Simulation summary

SnPt3SeS7 (Cm), neutral platinum monovacancy (site 1 of 3), 24-atom host supercell, chemical potentials taken from the elemental phases
functional: r²SCAN+rVV10
formation enthalpy: 3.9 eV

NiNbGe (I4/mmm), (001) slab, 12.9 Å thick layer
functional: GGA-PBEsol
surface energy per unit area: 2.2 J/m2

Sn2Te3 (R-3m), 2D form, 2L
functional: r²SCAN+rVV10
vacuum work function: 4.9 eV

La2Pd3AuP4 (C222)
functional: HSEsol
density of states within about 0.4 eV of the Fermi energy: 0.260 states/eV per atom

PdPt6CaSr2B2 (P-1), neutral strontium monovacancy, supercell of 36 atoms
functional: r²SCAN
mean radial displacement of the defect's first coordination shell (positive outward): -0.058 Å
largest displacement of a host atom: 0.499 Å

BiHgAs (R3m), (11-20) slab, 8.0 Å thick layer
functional: HSE12s+SOC
calculated energy band gap: 0.8 eV

Co5Fe4 (I4/mmm)
functional: r²SCAN+rVV10
total magnetic moment per atom: 2.3 μB/atom

Al4CuMo (I4/mmm), neutral copper monovacancy, 24-atom host supercell, chemical potentials taken from the elemental phases
functional: GGA-PBEsol
formation enthalpy: 1.2 eV

NaTePO5 (P-1)
functional: r²SCAN
average volume per atom: 13 Å^3/atom

PdY3 (Pnma)
functional: HSE
calculated energy band gap: 0.0 eV
experiment: band gap 0 eV (metallic, no gap)

InAuPdLa (R3m), (11-20) slab, 9.4 Å thick layer
functional: GGA-PBEsol
surface energy per unit area: 1.0 J/m2

Heusler SnNi2U, neutral tin monovacancy, supercell of 32 atoms
functional: HSEsol
density of states within about 0.4 eV of the Fermi energy: 0.530 states/eV per atom
spin polarization near the Fermi level: 33.34 %
total spin moment per cell: 15.07 Bohr magnetons
maximum local spin moment: 1.863 Bohr magnetons

SnGe (Cm)
functional: LDA
density of states within about 0.4 eV of the Fermi energy: 0.118 states/eV per atom

SnCaO3 (R-3), (10-11) slab, 13.6 Å thick layer
functional: HISS+SOC
calculated minimum vertical band gap: 4.670 eV

Al3Mg9Ba (P-1), neutral magnesium interstitial, 26-atom host supercell, chemical potentials taken from the elemental phases
functional: r²SCAN
formation enthalpy: 1.6 eV

Ca4ZnO5 (I4), (100) surface, 11.0 Å film
functional: LDA
ionization energy: 4.4 eV

Fe2CoPt (I-4m2), (100) surface, 7.2 Å film
functional: SevenNet-l3i5 (machine-learned potential)
surface energy per unit area: 2.4 J/m2

AuSr6Ba2 (Fm-3m)
functional: r²SCAN
unit cell dimension a: 12.46 Å
calculated density: 3.422 g/cm^3
average nearest-neighbor distance ⟨dNN⟩: 3.389 Å
minimum interatomic distance: 3.098 Å

W6NbTa5 (Immm), (001) slab, 13.6 Å thick layer
functional: GGA-PBEsol
surface energy per unit area: 3.2 J/m2

RuPd3La2Ge4 (P-4m2), neutral ruthenium antisite on the palladium site (5-fold site), supercell of 30 atoms
functional: r²SCAN
mean radial displacement of the defect's first coordination shell (positive outward): -0.045 Å
largest displacement of a host atom: 0.090 Å

Ga4Se3S (Pmc21), 2D form, 1-layer
functional: r²SCAN+D4
cleavage energy: 0.2 J/m2

LuCaNaH6 (P-6), neutral sodium antisite on the lutetium site, supercell of 54 atoms
functional: MS0
calculated widest band gap in the vicinity of the Fermi level: 3.785 eV
calculated highest occupied to lowest unoccupied eigenvalue gap: 0.000 eV

SnGe2SiS8 (P2)
functional: PET-OMat-S (machine-learned potential)
enthalpy of formation: -0.4 eV per atom

Hf2PdAg3 (P4mm)
functional: optPBE-vdW
density of states within about 0.4 eV of the Fermi energy: 0.444 states/eV per atom

InCuSe2 (I-42m)
functional: OFR2
hole effective mass (harmonic mean over directions): 2.399 m_e
experiment: InCuSe2 (chalcopyrite, I-42d): hole mass 0.72 m_e (Burstein-Moss shift)

Sn2GeSi (Cm)
functional: GGA-PBEsol
remark: doubtful: the average over energy may be far from the value at the Fermi level itself, and can even change the other way
density of states within about 0.4 eV of the Fermi energy: 0.078 states/eV per atom

Mg2ZnWO6 (R3), Ga substituting for Mg (site 2 of 2), 1 in 8
functional: LDA
remark: doubtful
total spin moment per cell: 0.001 Bohr magnetons
maximum local spin moment: 0.000 Bohr magnetons

Y7CoIrTe2 (Cm)
functional: GGA-PBEsol
density of states within about 0.4 eV of the Fermi energy: 0.861 states/eV per atom
ΔE_mix vs. Imm2 Y7Co2Te2 and Imm2 Y7Ir2Te2: 2.134 meV per atom

Mg2Al3GaTe8 (C2)
functional: GGA-PBEsol
electron band mass: 0.38 m_e

ZnCu2SiSe4 (Pmn21), silicon-site antimony, 1 in every 4 substituted
functional: GGA-PBEsol
remark: doubtful: the moment doesn't fit the electron count, so bands are partly filled on this k-mesh
total spin moment per cell: 0.624 Bohr magnetons
maximum local spin moment: 0.069 Bohr magnetons

Al3Rh (P63/mmc), (0001) slab, 11.6 Å thick layer
functional: rev-vdW-DF2
vacuum work function: 4.0 eV

La2Mo2O7 (I41/amd), Cl substituting for O (next to 2 Mo), 1 in 28
functional: r²SCAN
unit cell dimension a: 7.546 Å
c lattice constant: 10.76 Å
average distance from the impurity site to the 2 nearest atoms: 2.394 Å
relative change in volume per atom: 3.034 %